{"compound": "YAg3", "space_group": "Fm-3m", "method": "WC", "cell volume per atom [Å³/atom]": 19.6}
{"compound": "Ba2CaWO6", "space_group": "I4/m", "system": "-4.5% biaxial strain in the (110) plane", "method": "r²SCAN", "cell volume per atom [Å³/atom]": 14.0, "measured": "unstrained Ba2CaWO6 (I4/m): volume = 14.76 Å³/atom (diffraction)"}
{"compound": "Ca3PbF8", "space_group": "Cmmm", "method": "GGA-PBE", "cell volume per atom [Å³/atom]": 14.9}
{"compound": "NaCl-type LaN", "method": "GGA-PBE", "cell volume per atom [Å³/atom]": 18.7, "measured": "volume = 18.50 Å³/atom (diffraction)"}
{"compound": "BiTe", "space_group": "P6_3/mmc, no. 194", "system": "started as wurtzite", "method": "PBE+D3(BJ)", "cell volume per atom [Å³/atom]": 40.4, "measured": "BiTe (P-3m1): volume = 33.89 Å³/atom (diffraction)"}
{"compound": "Na3TiF8", "space_group": "Cmcm, no. 63", "method": "SevenNet-l3i5+D3(BJ) (machine-learned potential)", "cell volume per atom [Å³/atom]": 14.3}
{"compound": "HfNb2TiC4", "space_group": "C2/m, no. 12", "system": "-1.5% biaxial strain in the (100) plane", "method": "LDA", "cell volume per atom [Å³/atom]": 10.7}
{"compound": "Pt2LaZn", "space_group": "P4/mmm, no. 123", "method": "PET-OMat-S (machine-learned potential)", "cell volume per atom [Å³/atom]": 19.6}
{"compound": "Mg3S2Se", "space_group": "P3m1, no. 156", "method": "GGA-PBEsol", "cell volume per atom [Å³/atom]": 23.7}
{"compound": "Ti3Zn", "space_group": "Pmm2", "method": "GGA-PBE", "cell volume per atom [Å³/atom]": 16.5}
{"compound": "TiVMoN3", "space_group": "P3m1", "method": "GGA-PBEsol", "cell volume per atom [Å³/atom]": 9.2}
{"compound": "GeSi2O6", "space_group": "C2, no. 5", "system": "-1.2% biaxial strain in the (001) plane", "method": "SevenNet-l3i5 (machine-learned potential)", "cell volume per atom [Å³/atom]": 13.4}
{"compound": "Mo4S3Se5", "space_group": "Pm, no. 6", "system": "+1% uniaxial strain along [100]", "method": "PBE+D3(BJ)", "cell volume per atom [Å³/atom]": 19.0}
{"compound": "Sn2Pb3Si3", "space_group": "Pm", "method": "PET-OMat-S (machine-learned potential)", "remark": "doubtful: it relaxed to a cell whose proportions differ from the given one's by over 8%", "cell volume per atom [Å³/atom]": 31.7}
{"compound": "InBPSb", "space_group": "R3m, no. 160", "system": "at 1.5 GPa", "method": "PBE+D3(BJ)", "cell volume per atom [Å³/atom]": 21.5}
{"compound": "GeSi3O8", "space_group": "P-4m2, no. 115", "system": "at 6 GPa", "method": "GGA-PBEsol", "cell volume per atom [Å³/atom]": 17.5}